DFT results

trigonal Mg2SSe (P3m1, no. 156) by PET-MAD-S 1.6 (machine-learned potential) (remark: without LO-TO splitting) -> top optical phonon 372 cm⁻¹
TaNbP2 (Imm2), +3% uniaxial strain along [010] by LDA -> energy relative to the unstrained cell 10.44 meV/atom, uniaxial stress, positive in tension 7.310 GPa
orthorhombic perovskite potassium metaniobate by r2SCAN -> computed band gap 2.7 eV
orthorhombic Nb2ZrO6 (Immm, no. 71), -2.25% biaxial strain in (001), no Poisson relaxation by PBE -> density of states within about 0.2 eV of the Fermi level 0.954 states/eV per atom, mean in-plane stress, positive in tension -14.22 GPa
hexagonal ScP (scandium monophosphide) (P63/mmc, no. 194) by MACE-MPA-0 (machine-learned potential) -> shear modulus (Hill average) 26.58 GPa, Young's modulus (Hill average) 72.46 GPa
orthorhombic HfNiSi2 (Pmn21, no. 31) by r2SCAN -> density of states within about 0.2 eV of the Fermi level 0.278 states/eV per atom
trigonal In6PAs5 (P3m1, no. 156), -1.2% (0001) biaxial strain by GFN1-xTB (tight binding) -> energy relative to the unstrained cell 2.098 meV/atom, mean in-plane stress, positive in tension -1.021 GPa
Au (Fm-3m) by vdW-DF2 -> volume 21 Å³ per atom [experiment: volume = 16.88 Å³/atom (293 K, diffraction)]
Y2Mn2N3Cl3 (P-6m2) by PET-OMat-S (machine-learned potential) -> bulk modulus 49 GPa
orthorhombic In4PAs3 (Cmm2, no. 35), +2.4% (100) biaxial strain by PET-OMAD-S+D3(BJ) (machine-learned potential) -> energy relative to the unstrained cell 10.45 meV/atom, mean in-plane stress, positive in tension 2.585 GPa
CsOs2O6 (Fd-3m), +1% uniaxial strain along [001] by PBE -> volume 15 Å³ per atom
rhombohedral Sr2BN2I (R-3m, no. 166) by HSE06@PBE -> computed band gap 3.6 eV